r2SCAN+rVV10 run on K2Pm2ZrS6 (C2/m) finished: ⟨q_Bader⟩(K) = 0.82 e, ⟨q_Bader⟩(Pm) = 1.94 e, ⟨q_Bader⟩(Zr) = 2.24 e, ⟨q_Bader⟩(S) = -1.29 e
r²SCAN run on Mg (elemental magnesium) (I4/mmm) finished: Mg-site Vzz = -0.13 ×10²¹ V/m², Mg quadrupolar asymmetry parameter ηQ = 0.00, abs(CQ) for Mg = 0.622 MHz, highest nuclear quadrupole resonance frequency of magnesium = 0.187 MHz [experiment: Mg (P63/mmc): quadrupole coupling = 0.324 MHz (for Mg, for ²⁵Mg, at 4.2 K, by nuclear magnetic resonance, on a polycrystal)]